Simulation summary

| Formula | Space group | Theory | Volume [Å³ per atom] | observed |
|---|---|---|---|---|
| Ba3Al3N5 | P-1 | r2SCAN | 16 | - |
| Pb4La2O7 | P-1 | r2SCAN+rVV10 | 19 | volume = 19.57 Å³/atom (293 K, diffraction) |
| N3 Sc1 Ti2 | Immm, orthorhombic | r2SCAN | 10 | - |
| beta-PdZn | P4/mmm, tetragonal | r2SCAN | 14 | volume = 14.06 Å³/atom (diffraction) |
| Bi3 Mn1 Pd12 | Im-3m, cubic | r2SCAN | 17 | - |
| D03 FeCo3 | - | r2SCAN | 11 | - |
| Bi1 Fe1 Mn1 O6 Sr1 | R3, rhombohedral | r2SCAN+U | 12 | - |
| Cs2 O1 Rb2 | Pbam, orthorhombic | rev-vdW-DF2 | 56 | - |
| Be1 Cl4 Tl2 | P21/m, monoclinic | r2SCAN+rVV10 | 26 | - |
| La3Cu2Sn2 | Immm | r2SCAN+rVV10 | 27 | - |
| La3Ag11 | Immm | r2SCAN+rVV10 | 22 | - |
| CrO3 (chromic anhydride) | Ama2, orthorhombic | HSE06+D3 | 14 | volume = 14.71 Å³/atom (diffraction) |
| Cu2 Ga1 In1 Se4 | I-4, tetragonal | r2SCAN | 23 | - |
| Ba2 O11 Te2 V2 | P21/m, monoclinic | r2SCAN+U | 16 | volume = 16.18 Å³/atom (293 K, diffraction) |
| Be3 Co1 | I4/mmm, tetragonal | r2SCAN | 8 | - |
| protoenstatite (magnesium metasilicate) | - | r2SCAN0 | 11 | volume = 10.76 Å³/atom (298 K, diffraction) |
| TiNiP2 | P63/mmc | r2SCAN | 14 | - |
| CuC3N3H5SBr | P21/c, monoclinic | r2SCAN+rVV10 | 12 | volume = 12.52 Å³/atom (100 K, diffraction) |
| Ag1 Fe1 O7 V2 | P-1, triclinic | r2SCAN+U | 13 | volume = 12.93 Å³/atom (293 K, diffraction) |
| Nb3 P1 | Pm-3n, cubic | r2SCAN | 16 | - |
| Au2 O10 Se3 | Cmc21, orthorhombic | r2SCAN+rVV10 | 15 | - |
| Ag4(SO4)Te | P213 | r2SCAN | 17 | - |
| Cd1 Mg2 Te5 Zn2 | I-4m2, tetragonal | HSE06 | 32 | - |
| La1 Ru2 Si2 | I4/mmm, tetragonal | r2SCAN | 18 | - |